DFT results

Compound & Space group & Method & Result & expt. \\
\hline
X2-Y2SiO5 & C2/c & HSE06 & static dielectric constant 10.8 & static permittivity = 11.47 (greatest principal value, infrared generalized ellipsometry) \\
Sr$_3$Sc$_4$O$_9$ & R32, no. 155 & r2SCAN & average volume per atom 13.7 Å^3/atom & - \\